Benchmark for CeGa6 (P4/nbm)

### Volume
| source | value | notes |
|---|---|---|
| r2SCAN | 19.92 Å³/atom | calculated |
| PBE | 19.96 Å³/atom | calculated |
| experiment | 20.07 Å³/atom | diffraction |

### Density
| source | value | notes |
|---|---|---|
| PBE | 6.64 g/cm³ | calculated |
| r2SCAN | 6.65 g/cm³ | calculated |
| experiment | 6.59 g/cm³ | PuGa6 type, X-ray density, X-ray diffraction |